DFT results

## CoRh intermetallic (space group P3m1), constrained to the CoFe lattice
DFT (PBEsol) results
density of states within about 0.2 eV of the Fermi level: 1.293 states/eV per atom
spin polarisation near the Fermi level: -1.66 %
largest spin moment on one atom: 1.455 μB

## Ba2AlTaSe6 (space group P4/mmm), at 1 GPa
DFT (LDA) results
density of states within about 0.2 eV of the Fermi level: 0.237 states/eV per atom

## L12 AgPt3
DFT (LDA) results
density of states within about 0.2 eV of the Fermi level: 0.849 states/eV per atom

## Ge (space group Ia-3), -1.5% biaxial strain in the (110) plane
DFT (r2SCAN) results
density of states within about 0.2 eV of the Fermi level: 0.134 states/eV per atom
energy relative to the unstrained cell: 4.952 meV/atom
mean in-plane stress, positive in tension: -2.352 GPa

## Pt2Ge (space group P63/mmc)
SCAN results
density of states within about 0.2 eV of the Fermi level: 0.481 states/eV per atom

## Ag (space group Fm-3m), at 4.5 GPa
LAK results
density of states within about 0.2 eV of the Fermi level: 0.267 states/eV per atom
mean Fermi velocity: 14.53 10⁵ m/s
Drude plasma energy (mean over directions): 9.156 eV
resistivity times mean free path, ρλ (mean over directions): 8.780 10⁻¹⁶ Ω m²
experiment: Ag (Fm-3m) at ambient pressure: plasma energy = 9.1 eV (Drude, interband term separate)

## hafnium titanium silicide HfTiSi2 (space group P21/m)
DFT (LDA) results
density of states within about 0.2 eV of the Fermi level: 0.274 states/eV per atom

## AlIn4PSb4 (space group P4mm), under 4 GPa pressure
RPBE results
density of states within about 0.2 eV of the Fermi level: 0.506 states/eV per atom

## epsilon-iron
DFT (PBEsol) results
density of states within about 0.2 eV of the Fermi level: 1.179 states/eV per atom
mean Fermi velocity: 3.787 10⁵ m/s
energy relative to the bcc structure: 75.66 meV/atom

## Sn2RbPCl6 (space group P4/mmm), (100) biaxial strain, ε∥ = +2.4%, ε⊥ = 0
SCAN results
density of states within about 0.2 eV of the Fermi level: 1.452 states/eV per atom

## CaSi (space group Fm-3m)
TPSS results
density of states within about 0.2 eV of the Fermi level: 1.918 states/eV per atom
mean Fermi velocity: 3.052 10⁵ m/s

## TmLi2In intermetallic (space group Fm-3m)
r2SCAN+rVV10 results
density of states within about 0.2 eV of the Fermi level: 2.215 states/eV per atom
mean Fermi velocity: 0.861 10⁵ m/s
spin polarisation near the Fermi level: -88.42 %
largest spin moment on one atom: 1.542 μB

## YHfFe4 intermetallic (space group F-43m), treated as non-magnetic
DFT (LDA) results
density of states within about 0.2 eV of the Fermi level: 1.767 states/eV per atom

## Li2MgGa intermetallic (space group P63/mmc)
DFT (r2SCAN) results
density of states within about 0.2 eV of the Fermi level: 0.435 states/eV per atom

## Ti2CN (space group R-3m), under 7.5 GPa pressure
DFT (PBEsol) results
density of states within about 0.2 eV of the Fermi level: 0.313 states/eV per atom
mean Fermi velocity: 6.282 10⁵ m/s

## MoTaCN (space group Pmm2)
DFT (LDA) results
density of states within about 0.2 eV of the Fermi level: 0.121 states/eV per atom

## NbTi3Si2Ge2 (space group Pmmm), under 4 GPa pressure
DFT (PBEsol) results
density of states within about 0.2 eV of the Fermi level: 0.605 states/eV per atom

## NiAl2 intermetallic (space group P-3m1), biaxially strained by +0.5% in the (0001) plane
AM05 results
density of states within about 0.2 eV of the Fermi level: 0.424 states/eV per atom

## molybdenum vanadium sulfide MoVS4 (space group P-6m2)
LAK results
density of states within about 0.2 eV of the Fermi level: 0.118 states/eV per atom
spin polarisation near the Fermi level: -53.71 %
largest spin moment on one atom: 0.987 μB

## Cs2NaCoF6 (space group Fm-3m), -1.5% uniaxial strain along [111]
DFT (PBEsol) results
remark: doubtful: the average over energy may be far from the value at the Fermi level itself, and can even change the other way
density of states within about 0.2 eV of the Fermi level: 0.746 states/eV per atom

## B2 RuZr (space group Pm-3m), on the lattice of CuZr
DFT (PBE) results
density of states within about 0.2 eV of the Fermi level: 0.305 states/eV per atom
mean Fermi velocity: 5.960 10⁵ m/s

## chromium mononitride (space group P63/mmc), constrained to the MoN lattice
DFT (r2SCAN) results
density of states within about 0.2 eV of the Fermi level: 0.181 states/eV per atom
mean Fermi velocity: 2.062 10⁵ m/s
spin polarisation near the Fermi level: 79.60 %
largest spin moment on one atom: 3.047 μB
experiment: unstrained CrN (orthorhombic antiferromagnetic, Pnma): ordered moment = 2.36 μB (for Cr, neutron diffraction)

## Ti2SiGe (space group C2/m), biaxially strained by -1.2% in the (001) plane
r2SCAN+rVV10 results
density of states within about 0.2 eV of the Fermi level: 0.479 states/eV per atom
mean Fermi velocity: 3.597 10⁵ m/s

## TaNb3Si3Ge (space group Pm), +2.4% uniaxial strain along [001], other dimensions held
DFT (PBEsol) results
density of states within about 0.2 eV of the Fermi level: 0.499 states/eV per atom
energy relative to the unstrained cell: 8.045 meV/atom
uniaxial stress, positive in tension: 6.380 GPa

## NbSiC2 (space group P3m1)
DFT (PBEsol) results
density of states within about 0.2 eV of the Fermi level: 0.245 states/eV per atom

## tantalum zirconium carbide Ta2ZrC3 (space group I4/mmm)
DFT (PBE) results
density of states within about 0.2 eV of the Fermi level: 0.294 states/eV per atom

## RuCuAg intermetallic (space group I4mm), biaxially strained by +0.5% in the (110) plane
DFT (PBEsol) results
density of states within about 0.2 eV of the Fermi level: 0.884 states/eV per atom
mean Fermi velocity: 3.968 10⁵ m/s
energy relative to the unstrained cell: 0.294 meV/atom
mean in-plane stress, positive in tension: 0.857 GPa

## Re3Fe3Ni2 intermetallic (space group Amm2)
DFT (PBE) results
density of states within about 0.2 eV of the Fermi level: 0.913 states/eV per atom
spin polarisation near the Fermi level: 21.63 %
largest spin moment on one atom: 1.828 μB

## tantalum niobium molybdenum selenide TaNbMo2Se8, nanosheet
DFT (r2SCAN) results
density of states within about 0.2 eV of the Fermi level: 0.489 states/eV per atom

## Nb2SiN (space group P4/mmm), +1.5% shear strain between [110] and [001]
DFT (PBE) results
density of states within about 0.2 eV of the Fermi level: 0.618 states/eV per atom
mean Fermi velocity: 5.436 10⁵ m/s
energy relative to the unstrained cell: 0.646 meV/atom
shear stress: 0.991 GPa

## La2NiTiO6 (space group P4/mmm), on the lattice of La2NiHfO6
DFT (PBEsol) results
density of states within about 0.2 eV of the Fermi level: 0.200 states/eV per atom
spin polarisation near the Fermi level: 6.05 %
largest spin moment on one atom: 0.474 μB
experiment: unstrained La2NiTiO6 (P21/c): ordered moment = 2.05 μB (for Ni, 1.5 K, neutron powder diffraction)

## strontium zirconium antimonide SrZrSb2 (space group R-3m)
rev-vdW-DF2 results
density of states within about 0.2 eV of the Fermi level: 0.241 states/eV per atom
mean Fermi velocity: 5.995 10⁵ m/s